When Al5NPSb3 in Cm is calculated with r²SCAN, the lattice parameter a is 21.34 Å, the b lattice parameter is 3.983 Å, the lattice parameter c is 5.488 Å, the volumetric mass density is 4.014 g/cm³, the average nearest-neighbour interatomic distance is 2.307 Å and the angle between the a and c axes of the conventional cell is 104.8 °.
We ran r²SCAN on Ni5Ge in Cmme (no spin) and found that its volume is 10.8 Å³/atom.
We ran SevenNet-l3i5 (machine-learned potential) on Ga7N3Sb2As2 in P1 (remark: doubtful: it relaxed to a cell whose proportions differ from the given one's by over 8%) and found that its volume is 19.3 Å³/atom.
We ran GGA-PBEsol on CdHg2S2Se in R3m and found that its C44 is 12.73 GPa, its Poisson's ratio from the Hill-averaged bulk and shear moduli is 0.377, its vL (polycrystal) is 3.351 km s⁻¹, its polycrystalline shear wave velocity is 1.491 km s⁻¹ and its Debye temperature ΘD from the average sound velocity is 168.2 K.
We ran r²SCAN on KNaBeGeBr6 in R3 and found that its theoretical electronic band gap is 4.03 eV.
We ran GGA-PBEsol on Zr2Ru3IrSi2Ge in Amm2 and found that its volume is 15.0 Å³/atom.
When epsilon-FeSi-type nickel monosilicide is calculated with HSE, the average DOS within approximately ±0.2 eV of the Fermi level is 0.227 states/eV per atom.
When La3Se2S in Immm is calculated with MACE-MPA-0 (machine-learned potential), the E_form is -2.06 eV per atom.
We ran r²SCAN on Y3NiZn2Al3 in P-62m (+2% uniaxial strain along [0001]) (remark: doubtful) and found that its E_strain is 0.922 meV atom⁻¹.
We ran r²SCAN on Mn7Ge in Fm-3m and found that its average DOS within approximately ±0.2 eV of the Fermi level is 0.974 states/eV per atom, its spin polarization near the Fermi level is -61.70 %, its G_VRH is 34.68 GPa, its polycrystalline Young's modulus (Hill) is 81.00 GPa, its C11 is 55.65 GPa and its C12 is 33.13 GPa.
When Zr5Se6Te4 in P-3m1 is calculated with rVV10, the volume is 28.1 Å³/atom.
When Sc5SbTe4 in Immm (on the lattice of Sc5AsTe4) is calculated with r²SCAN, the average DOS within approximately ±0.2 eV of the Fermi level is 0.625 states/eV per atom.
When Ag4WO5 in I4/m (+2% biaxial strain in the (001) plane) is calculated with GAM, the E_strain is 3.237 meV atom⁻¹ and the direction-averaged in-plane stress σip (positive for tension) is 1.909 GPa.
We ran PET-OMAD-S (machine-learned potential) on Hg5Zn2Se3Te4 in R3m and found that its G_VRH is 14.49 GPa, its polycrystalline Young's modulus (Hill) is 39.36 GPa, its C11 is 69.32 GPa, its C12 is 35.38 GPa, its C13 is 32.03 GPa and its C33 is 78.29 GPa.
We ran r²SCAN on Al3Ga4N4As3 in Imm2 and found that its E_form is -0.46 eV per atom.
We ran GW (G₀W₀@PBE) on AlB2-type magnesium diboride in P6/mmm and found that its average DOS within approximately ±0.2 eV of the Fermi level is 0.222 states/eV per atom and its average Fermi velocity is 8.709 10⁵ m/s.
When Pt2ZnIn2 in P-3m1 (at 8 GPa) is calculated with r²SCAN, the average DOS within approximately ±0.2 eV of the Fermi level is 0.264 states/eV per atom, the G_VRH is 54.28 GPa, the polycrystalline Young's modulus (Hill) is 147.5 GPa, the C11 is 227.2 GPa, the C12 is 149.9 GPa and the C13 is 129.6 GPa.
We ran r²SCAN on Cu5In2 in Cccm (on the lattice of Ag5In2) and found that its theoretical electronic band gap is 0.00 eV.
When SnGaBr5 in Immm is calculated with GGA-PBEsol, the E_form is -0.78 eV per atom.
When HgVS2 in Pmc2_1 (spins alternating (100) planes) is calculated with HISS, the theoretical electronic band gap is 0.00 eV.
We ran GGA-PBEsol on indium pyrosilicate in P2_1/m and found that its E_form is -2.27 eV per atom.
When IrPt in R-3m is calculated with HSE (remark: doubtful: it includes the strain energy of another functional's geometry), the E_form is 0.09 eV per atom.
We ran r²SCAN on FeNi in R-3m and found that its theoretical electronic band gap is 0.00 eV.
When Lu6Cu2ZnAg3 in I4mm is calculated with r²SCAN, the average DOS within approximately ±0.4 eV of the Fermi level is 0.572 states/eV per atom, the G_VRH is 34.80 GPa, the polycrystalline Young's modulus (Hill) is 91.37 GPa, the C11 is 127.9 GPa, the C12 is 48.63 GPa and the C13 is 66.00 GPa.
When W3MoCu2Al10 in P4/mmm (+0.5% biaxial strain in the (001) plane) is calculated with HSE (remark: doubtful: the average over energy may be far from the value at the Fermi level itself, and can even change the other way), the average DOS within approximately ±0.4 eV of the Fermi level is 0.075 states/eV per atom.
We ran rigid-ion Morse (force field) on kyanite (Al2SiO5) in P-1 (-0.8% uniaxial strain along [100]) and found that its volume is 9.0 Å³/atom. Measurements on unstrained Al2SiO5 (P-1) find a volume of 9.19 Å³/atom (diffraction).
We ran SG4 on RbVN2 in Fd-3m (remark: doubtful) and found that its direction-averaged optical dielectric constant is 18.38 and its long-wavelength refractive index n∞ averaged over polarisation directions is 4.287.
We ran DFT-LDA on TaMo3S7Se in P3m1 (remark: doubtful: it includes the strain energy of another functional's geometry) and found that its E_form is -1.06 eV per atom.
When Fe2WCSn in P4/mmm is calculated with optB86b-vdW+SOC, the average DOS within approximately ±0.2 eV of the Fermi level is 0.663 states/eV per atom, the largest local spin magnetic moment μ_spin is 1.743 Bohr magnetons and the maximum on-site orbital magnetic moment (absolute value) is 0.071 Bohr magnetons.
We ran r2SCAN+D3(BJ) on SnAu2H8 in P-1 (-0.8% uniaxial strain along [100]) and found that its longest Au–X distance (X = first-shell neighbor) is 2.008 Å and its ⟨ε⊥⟩ is 0.159 %.
When Mg4Sc5Ni in P4/mmm (-1% uniaxial strain along [001]) is calculated with r²SCAN, the average DOS within approximately ±0.2 eV of the Fermi level is 0.846 states/eV per atom, the E_strain is 0.319 meV atom⁻¹ and the stress along the uniaxial loading direction (positive for tension) is -0.347 GPa.
When Ca4Sb2S in I-42d (+1% biaxial strain in the (001) plane, other dimensions held) is calculated with HSE, the average nearest-neighbour interatomic distance is 2.997 Å, the minimum distance from S to its nearest neighbors is 2.963 Å and the longest S–X distance (X = first-shell neighbor) is 2.963 Å.